Simulation summary

With MS-B86bl, we obtain for In3P2As in P-3m1, No. 164 a density of states within about 0.2 eV of the Fermi level of 0.455 states/eV per atom.
With AM05, we obtain for YZnIn2 in P4/mmm, No. 123 a density of states within about 0.2 eV of the Fermi level of 0.305 states/eV per atom and a mean Fermi velocity of 8.598 10⁵ m/s.
Calculations on TaRh2Zn in I4/mmm, No. 139 with DFT (LDA) yield a density of states within about 0.2 eV of the Fermi level of 0.316 states/eV per atom and a mean Fermi velocity of 6.234 10⁵ m/s.
Measurements on MnRu2Sn (Fm-3m) find an ordered moment of 3.4 μB (for Mn, 15 K, neutron powder diffraction). With DFT-HSE06, we obtain for L21 MnRu2Sn (remark: not the ground state) a density of states within about 0.2 eV of the Fermi level of 0.715 states/eV per atom, a spin polarisation near the Fermi level of 74.36 % and a largest spin moment on one atom of 4.079 μB.
Calculations on Mo2RuRh3Si2 in I4mm (-0.8% uniaxial strain along [110]) with DFT-PBEsol yield a density of states within about 0.2 eV of the Fermi level of 0.471 states/eV per atom, an energy relative to the unstrained cell of 1.119 meV/atom and a uniaxial stress, positive in tension of -3.706 GPa.
Calculations on Zr6GaZn in P-6m2, No. 187 with DFT-HSE06 yield a density of states within about 0.2 eV of the Fermi level of 0.910 states/eV per atom.
Calculations on Hf3S2Se3Te in P3m1, No. 156 with r2SCAN+D3(BJ) yield a density of states within about 0.2 eV of the Fermi level of 0.166 states/eV per atom.
With r2SCAN+D3(BJ), we obtain for beta1-Cu3Al in Fm-3m, No. 225 (uniaxial ε_[111] = +1.5%, ε⊥ = 0) a density of states within about 0.2 eV of the Fermi level of 0.254 states/eV per atom, a mean Fermi velocity of 12.22 10⁵ m/s, an energy relative to the unstrained cell of 2.586 meV/atom and a uniaxial stress, positive in tension of 4.665 GPa.
With HSE06+D3(BJ), we obtain for Zr2Se3Te in P3m1, No. 156 (keeping the Pt2Se3Te lattice) a density of states within about 0.2 eV of the Fermi level of 0.186 states/eV per atom.
Calculations on YZrGe in P4/nmm, No. 129 with r2SCAN+SOC yield a density of states within about 0.2 eV of the Fermi level of 0.702 states/eV per atom.
Calculations on LaRuIrGa2 in I-4m2, No. 119 with PBEsol+SOC yield a density of states within about 0.2 eV of the Fermi level of 0.419 states/eV per atom.
With DFT-HSE06, we obtain for SnGe3C2 in P3m1, No. 156 (ε_biax = -0.8% in the (0001) plane) a density of states within about 0.2 eV of the Fermi level of 0.124 states/eV per atom, an energy relative to the unstrained cell of 1.745 meV/atom and a mean in-plane stress, positive in tension of -1.930 GPa.